DFT-PBE run on Ta4WB5 [Cmcm] finished: enthalpy of formation = -0.7 eV per atom
r2SCAN+rVV10 run on InBa2SbSe5 [Cmc2_1] finished: enthalpy of formation = -1.4 eV per atom
DFT (r2SCAN) run on K2HfF6 [P-62m] finished: enthalpy of formation = -3.7 eV per atom
DFT (r2SCAN) run on CoSr2Tl2O7 [P-42_1m] finished: enthalpy of formation = -1.6 eV per atom
r2SCAN+U run on AcFeO3 [Pm-3m] finished: enthalpy of formation = -2.8 eV per atom
DFT (r2SCAN) run on Sr3V4O12 [P4/mmm] finished: enthalpy of formation = -2.9 eV per atom
r2SCAN+rVV10 run on MnLi2PO3N [Pmn2_1] finished: enthalpy of formation = -2.0 eV per atom
r2SCAN+rVV10 run on cubic cesium strontium chloride finished: enthalpy of formation = -2.7 eV per atom
DFT-PBE run on Ni7Hf2 [C2/m] finished: enthalpy of formation = -0.5 eV per atom; vs measured: formation enthalpy = -396.9 kJ/mol (298 K, direct synthesis calorimetry)
DFT (r2SCAN) run on AuMgLaLi [F-43m] finished: enthalpy of formation = -0.4 eV per atom
r2SCAN+U run on NiHPO4·H2O [Cmc2_1] finished: enthalpy of formation = -1.7 eV per atom
r2SCAN+rVV10 run on SrCsBr2Cl [P4_2/mcm] finished: enthalpy of formation = -2.4 eV per atom
hybrid DFT (HSE06) run on BaK2As2 [I4/mmm] finished: enthalpy of formation = -0.6 eV per atom
DFT (r2SCAN) run on Lu7U2N10 [R-3m] finished: enthalpy of formation = -1.9 eV per atom
DFT-PBE run on Na2FeO4 [Fd-3m] finished: enthalpy of formation = -1.3 eV per atom; vs measured: Na2FeO4 (phase not stated): formation enthalpy = -251 kcal/mol
r2SCAN+U run on Li3NiF5 [R3m] finished: enthalpy of formation = -2.8 eV per atom
r2SCAN+rVV10 run on AlScBa2Te5 [Cmc2_1] finished: enthalpy of formation = -1.5 eV per atom
DFT (r2SCAN) run on NbAg3O4 [P2/c] finished: enthalpy of formation = -1.3 eV per atom
DFT (r2SCAN) run on Rb3Au3Sn2 [R-3m] finished: enthalpy of formation = -0.3 eV per atom
DFT (r2SCAN) run on antiperovskite Ni2Fe2N [P4/mmm] finished: enthalpy of formation = -0.1 eV per atom
DFT (r2SCAN) run on Os6Co2La3B6 [Fmmm] finished: enthalpy of formation = -0.3 eV per atom
DFT (r2SCAN) run on TiScLiO4 [Cm] finished: enthalpy of formation = -3.3 eV per atom
DFT (r2SCAN) run on InCdNa [P-6m2] finished: enthalpy of formation = -0.2 eV per atom
DFT (r2SCAN) run on TaEuBa2O6 [I4/m] finished: enthalpy of formation = -3.3 eV per atom